Computed values

compound  space group  system  method  remark  result  experimental value
ZrTiSi4  Amm2  (010) surface, 9.0 Å film  r²SCAN  -  specific surface energy 2.0 J m⁻²  -
AlGaP2  P-4m2  Ga-site Zn, site fraction 1/8  PET-OMat-S+D3(BJ) (machine-learned potential)  -  substitution energy 0.8 eV  -
zinc-blende CdSe  F-43m  -  r²SCAN  -  average volume per atom 29 Å³ per atom  CdSe (P63mc): volume 28.05 Å³/atom (diffraction)
S3SeZn4(010) slab  Cm  film 5.8 angstroms in thickness  LDA  -  IP 6.2 eV  -
HgSeTeZn  P3m1  -  HSE06  -  calculated lowest direct bandgap 0.666 eV  -
L10 FePd(110) slab  -  film 5.7 angstroms in thickness  PBEsol  -  vacuum work function 4.8 eV  -
NbS2  P63mc  atomically thin sheet, layer count 1  PBE+D3(BJ)  -  average nearest-neighbor distance ⟨d_NN⟩ 2.471 Å; thickness d from the bottommost to the topmost atom 3.099 Å; a 3.335 Å  -
ClOV  Pmmn  atomically thin sheet, 2 monolayers  PBE+D3(BJ)  -  energy of cleavage 0.3 J m⁻²  -
CoNiSi6Ti  P3m1  Si-site Ga (next to 3 Co, 1 Ni and 6 Si), with 16.7% gallium  r²SCAN  -  density of states within about 0.4 eV of the Fermi energy 0.333 states/eV per atom  -
Fe2Ni9Pt  Cmmm  -  PBEsol  -  density of states within about 0.4 eV of the Fermi energy 1.084 states/eV per atom; spin polarisation near the Fermi level -51.35 %; largest local spin magnetic moment μ_spin 2.817 μB  -
hcp Pb  P63/mmc  (0001) surface, 8.7 Å film  PW91  doubtful: it includes the strain energy of another functional's geometry  specific surface energy 0.3 J m⁻²  Pb (Fm-3m): mean surface energy 0.56 J/m² (generally measured just below melting point)
Mg2GaAl3O8  R-3m  -  PBE  doubtful  harmonic average of the effective mass of holes over crystal directions 2.340 m_0  -